compound & space group & experiment & method & remark & ΔHf [eV per atom] \\
\hline
Ti2Mn2Ru & R-3m, rhombohedral & - & SCAN+rVV10 & doubtful & -0.2 \\
scheelite LuNbO4 & - & - & BLYP & - & -3.3 \\
LiInS2 & R3m, rhombohedral & - & PBEsol & - & -0.9 \\
Ti2PtAgAl2 & P-6m2, hexagonal & - & PBEsol+SOC & doubtful: it includes the strain energy of another functional's geometry & -0.6 \\
MgLi2SiSe4 & I-42m, tetragonal & - & LDA & doubtful: it includes the strain energy of another functional's geometry & -1.0 \\
La2Co2Al & Immm, orthorhombic & - & PBEsol & - & -0.2 \\
LiSi2As3 & Imm2, orthorhombic & - & PBEsol & - & -0.2 \\
CaYPd4Ga2 & P-6m2 & - & LDA & doubtful: it includes the strain energy of another functional's geometry & -0.8 \\
Ni2In-type Co2Ge & - & - & SevenNet-l3i5 (machine-learned potential) & - & -0.1 \\
TaNbMo & Imma, orthorhombic & - & OFR2 & doubtful: it includes the strain energy of another functional's geometry & 0.0 \\
ordered Ga0.25Sc0.75N & R-3m, rhombohedral & - & RPA@r2SCAN & - & -1.6 \\
MgZn4Te4S & I-4 & - & LDA & - & -0.6 \\
CoGeN2 & P63/mmc, hexagonal & - & PET-OMat-S (machine-learned potential) & - & 0.4 \\
Ta2MoSi6 & C222 & - & SCAN & doubtful: it includes the strain energy of another functional's geometry & -0.4 \\
BaAlGaTe4 & P-42m, tetragonal & - & PBEsol & - & -0.8 \\
Co5As & Cmmm, orthorhombic & - & PBEsol & - & 0.0 \\
Pb3Sb2S4Te2 & R-3m, rhombohedral & - & r2SCAN+rVV10 & - & -0.5 \\
Sn2TiSe6 & R-3 & - & LDA & doubtful: it includes the strain energy of another functional's geometry & -0.5 \\
NbWPt2 & Pmmm & - & OFR2 & - & -0.4 \\
CsRbGeF4Br2 & I-4m2, tetragonal & - & PBEsol & - & -2.3 \\
Heusler MnFe2Si & - & - & r2SCAN & - & -0.2 \\
Sr4Ag & Pm-3m & - & r2SCAN & - & -0.1 \\
InGaAsP & I212121, orthorhombic & - & HSE06 & doubtful: it includes the strain energy of another functional's geometry & -0.4 \\
MgGa2Se4 & R-3m, rhombohedral & - & vdW-DF3-opt2 & - & -0.8 \\
CaIrAu & Imma & - & HSE06 & doubtful: it includes the strain energy of another functional's geometry & -0.4 \\
SrPtSO6 & P312, trigonal & - & r2SCAN & - & -1.4 \\
LiHfRhGe & F-43m, cubic & - & RPA@r2SCAN & - & -0.7 \\
Y2PdAg & Amm2, orthorhombic & - & PET-OMat-S (machine-learned potential) & - & -0.6 \\
PdIrGe2 & Pmc21 & - & r2SCAN & - & -0.4 \\
SrLaAgSe3 & C2/m, monoclinic & - & r2SCAN & - & -1.8 \\
CsAg2Cl3 & Immm, orthorhombic & - & r2SCAN & - & -1.2 \\
SrSi2 & P63/mmc, hexagonal & SrSi2 (I41/amd): formation enthalpy -120.9 kJ/mol, or -0.4177 eV/atom (298 K, Knudsen effusion mass spectrometry and weight loss) & HSE06 & doubtful: it includes the strain energy of another functional's geometry & -0.3 \\